formula  symmetry  case  functional  result  experiment
SrCa3O4  R-3m  -  r²SCAN  E_f -3.14 eV atom⁻¹  -
Ti3Nb2B6  No. 65  interstitial C atom  r²SCAN  interstitial carbon binding energy -0.97 eV; volume occupied by a single inserted C atom 7.2 Å3; change in total magnetization of the cell upon insertion of one C atom 0.00 μB  -
PdTe (102)  No. 84  -  r2SCAN+rVV10  surface energy γ 0.73 J m⁻²  -
Sc2N  No. 166  -  r²SCAN  shear modulus 55 GPa; tensile modulus 142 GPa  -
CuHg2AlTe4  I-42m  (101) surface  r²SCAN  surface energy γ 0.25 J m⁻²  -
La3CuSiSe7  P63  -  the study of doping limits (r2SCAN, against HSE06's band edges)  depth of the n-type pinning level below the bottom of the conduction band 0.47 eV; p-type pinning level E_pin − E_VBM -0.11 eV; higher of the two doping limits, each measured into the gap from its band edge 0.47 eV  -
Hf4Al3 (10-13)  No. 191  -  r²SCAN  surface energy γ 2.09 J m⁻²  -
CdCN2 (01-12)  No. 166  -  r²SCAN  surface energy γ 0.41 J m⁻²  -
Cu2HgSnTe3Se  No. 8  -  r²SCAN  mass density 6.54 g/cm^3; decomposition energy (negative if stable) 15 meV per atom; cohesive energy 2.82 eV atom⁻¹  -
V2Mo2C3  No. 12  -  PBEsol  magnetization M 0.00 μB per atom  -
Fe4Ni  No. 69  -  r²SCAN  V/N 11.5 Å3/atom  -
Y4C2Cl  No. 166  -  rev-vdW-DF2  magnetization M 0.00 μB per atom  -
Sc5As2Te  No. 62  -  r2SCAN+rVV10  E_f -1.12 eV atom⁻¹  -
Cs2RuO4 (101)  No. 62  -  r2SCAN+rVV10  surface energy γ 0.33 J m⁻²  -
ScTi9N9 (-121)  No. 2  -  PBEsol  workfunction 2.86 eV  -
UCo5  R-3m  -  r²SCAN  V/N 13.1 Å3/atom  volume = 13.32 Å³/atom (diffraction)